LaBrClI in Pm (+3.38% shear strain between [100] and [010]) was studied in DFT-HSE06 (remark: without LO-TO splitting), where its ω_max(Γ) equals 209 cm^-1.
In experiments on unstrained TiS3 (P21/m), the band gap is 1.07 eV (optical absorption). titanium trisulfide (TiS3) in Cmcm, No. 63 ((010) in-plane biaxial strain of +1.5%, no out-of-plane cell relaxation) was studied in r2SCAN+D3(BJ), where its calculated band gap equals 0.47 eV.